When YPb3 (Pm-3m) is measured, the formation enthalpy is -112.1 kJ/mol (direct isoperibol calorimetry). r2SCAN meta-GGA gives YPb3 (Pm-3m, No. 221) a formation energy of -0.39 eV atom⁻¹.
DFT (PBE) predicts that a 2D sheet of VCr3O4Br4 (remark: doubtful) has a DOS near EF (about ±0.4 eV) of 0.279 states/eV per atom, a spin polarisation in the vicinity of the Fermi level of 99.95 % and a mixing energy relative to isostructural VOBr and CrOBr sheets of 4.804 meV per atom.
r2SCAN meta-GGA predicts that the (010) Ti2CN surface (C2/m, No. 12) (4.5 Å film) has a work function φ of 3.74 eV.
HSE03 gives a neutral indium-on-gallium antisite (In_Ga) (site 2 of 4) in In3Ga4AlP8 (Pm, No. 6) (32-atom cell) a calculated widest DOS gap near the Fermi level EF of 1.744 eV and a calculated gap between the highest occupied and lowest unoccupied levels of 1.744 eV.
DFT (PBE) gives the (100) niobium diarsenide surface (C2/m, No. 12) (8.2 Å film) a surface energy γ of 1.38 J m⁻².
MACE-MPA-0 (machine-learned potential) gives BaAlBTiO6 (R3) a highest Γ-point phonon frequency of the simulation cell of 1068 cm^-1.
Measurements on GaN (P63mc) find a band gap of 3.5 eV (wurtzite). HSE06@PBE gives gallium mononitride a calculated E_gap of 2.93 eV.
HSE06 hybrid DFT predicts that a neutral selenium-on-sulfur antisite (Se_S) (next to 2 Hf and 1 Sn) in a sheet of Hf3SnSe2S6 (36-atom cell) has an ionization energy of 6.84 eV.
DFT (PBE) predicts that AlB4N3P2 (Cm, No. 8) has a DOS near EF (about ±0.4 eV) of 0.133 states/eV per atom.
In experiments on SnO2 (P42/mnm), the ionisation energy is 7.9 eV. revPBE+D3(BJ) predicts that the (001) rutile tin(IV) oxide surface (4.9 Å film) has an ionization energy of 6.16 eV.
DFT (PBEsol) gives the (110) RuCo3Al4 surface (P4/mmm, No. 123) (8.1 Å film) an average nearest-neighbour interatomic distance of 2.437 angstrom, an extent of the slab's atomic coordinates along the surface normal of 6.267 angstrom and a shortest interatomic distance d_min of 2.381 angstrom.
PBE+D3(BJ) gives a 2D sheet of orthorhombic TNSe (2 layers) a cleavage energy of 0.52 J m⁻².
DFT-LDA gives metallic silver a DOS near EF (about ±0.2 eV) of 0.251 states/eV per atom and a Fermi-surface average of vF of 14.70 10⁵ m/s.
GFN1-xTB (tight binding) gives Sb substituting for Ge in GeSi3 (C2) (12.5% Sb) a DOS near EF (about ±0.4 eV) of 0.228 states/eV per atom.
DFT (PBEsol) gives a neutral Au-on-La antisite (site 2 of 2) in LiLa4AuO8 (Cmmm) (28-atom cell) a mean outward NN displacement Δr around the defect of -0.056 angstrom and a maximum host-atom displacement of 0.386 angstrom.
DFT (PBE) predicts that the (001) TiAl2 surface (I41/amd, No. 141) (17.9 Å film) has a DOS near EF (about ±0.2 eV) of 0.452 states/eV per atom.